compound	symmetry	case	method	formation energy [eV/atom]	experimental value
CsUVO₆	P2₁/c	-	r2SCAN	-2.94	-
Hf3CdN	Pm-3m	-	r2SCAN	-0.77	-
Hf₄CoAg	F4̄3m	-	r2SCAN	-0.12	-
Y₄ThN₅	I4/m	-	r2SCAN+rVV10	-1.99	-
PuNi₂Ga	Pmma	-	r2SCAN	-0.44	-
zirconium trisulphide	P2₁/m	-	vdW-DF3-opt2	-1.34	formation enthalpy -619.8 kJ/mol (powder, assessed value from Chemical Thermodynamics of Zirconium)
Co4InGe6	I-42m	-	r2SCAN	-0.02	-
ScGa11Al4P16	I-42m	-	r2SCANh	-0.62	-
Ag8Bi7IrF32	C2/m	no spin	r2SCAN0	-2.08	-
NaCaMnO₄	Cmcm	-	r2SCAN+U	-2.19	-
Mn₂GeSe₄ olivine	-	-	r2SCAN+rVV10	-0.66	-
ZnS2O6F2	R-3	-	r2SCAN	-1.65	-